Computed values

With GGA-PBEsol, we obtain for Cu a lattice parameter a of 3.566 Å. In the lab, it shows a = 3.61 Å (cubic). With r²SCAN, we obtain for P substituting for S in rock-salt SrS (Fm-3m) (1 in 27) a lattice parameter a of 6.051 Å, a mean dopant-site bond length (CN = 6) of 3.066 Å and a ΔV/V (per-atom volumes) of 0.381 %. With GGA-PBEsol, we obtain for Au<sub>3</sub>CuSn<sub>4</sub> (#12) a lattice parameter a of 13.07 Å, a lattice parameter b of 4.297 Å, a cell length c of 7.403 Å, a calculated density of 10.91 g/cm3, a nearest-neighbor distance averaged over all atoms of 2.716 Å and a cell angle beta (conventional cell) of 124.2 degrees. With GGA-PBE, we obtain for NaGaSi<sub>2</sub>O<sub>6</sub> (#15) a lattice parameter a of 9.727 Å, a lattice parameter b of 8.831 Å, a cell length c of 5.347 Å and a cell angle beta (conventional cell) of 108.0 degrees. As measured, it has a = 9.544, b = 8.685, c = 5.266 Å (clinopyroxene (beta, low-density form), single crystal, 110 K, single-crystal XRD, on the paper's own axes).